Calculated properties

With PET-OMAD-S+D3(BJ) (machine-learned potential), we obtain for silicon(IV) sulfide (P21/c) (+0.5% biaxial strain in the (100) plane) a volume of 21.0 Å³ per atom. In experiments on unstrained SiS2 (I-42d), the volume is 21.34 Å³/atom (diffraction).
With GFN1-xTB (tight binding), we obtain for ordered Si0.5Sn0.5 (F-43m) a volume of 27.5 Å³ per atom.
With DFT (PBEsol), we obtain for FePtPdNi (P2/m) (+3% uniaxial strain along [100]) a volume of 13.3 Å³ per atom.
Calculations on B2 PdAl (Pm-3m) (-0.5% biaxial strain in the (110) plane) with MACE-MPA-0 (machine-learned potential) yield a volume of 14.3 Å³ per atom.
Calculations on AlB3N2P2 (Pmm2) with rev-vdW-DF2 yield a volume of 13.0 Å³ per atom.
With PET-MAD-S 1.6+D3(BJ) (machine-learned potential), we obtain for ordered Cd0.5Hg0.5Br2 (P-4m2) (-0.75% biaxial strain in the (001) plane) a volume of 32.5 Å³ per atom.
Calculations on lanthanum zirconium oxide (Fd-3m) (-1.6% uniaxial strain along [001]) with DFT (PBEsol) yield a volume of 14.0 Å³ per atom. In the lab, unstrained La2Zr2O7 (Fd-3m) shows a volume of 14.35 Å³/atom (diffraction).
Calculations on wurtzite CdTe (P63mc) (+1.6% biaxial strain in the (0001) plane) with Stillinger-Weber (force field) yield a volume of 35.2 Å³ per atom. Measurements on unstrained CdTe (F-43m) find a volume of 34.01 Å³/atom (diffraction).
Calculations on Mg2ZnO3 (P-3m1) (-1% uniaxial strain along [0001]) with SevenNet-0 (machine-learned potential) yield a volume of 9.8 Å³ per atom.
Calculations on ordered In0.5Ga0.5Sb (P3m1) (-3.6% uniaxial strain along [11-20]) with MACE-MPA-0 (machine-learned potential) yield a volume of 32.4 Å³ per atom.
Calculations on cadmium pyrovanadate (Fd-3m) with PET-OMat-S+D3(BJ) (machine-learned potential) yield a volume of 11.5 Å³ per atom. When Cd2V2O7 (P-1) is measured, the volume is 12.79 Å³/atom (296 K, diffraction).
Calculations on ordered Cd0.75Zn0.25Se (P-43m) with SevenNet-0 (machine-learned potential) yield a volume of 28.3 Å³ per atom.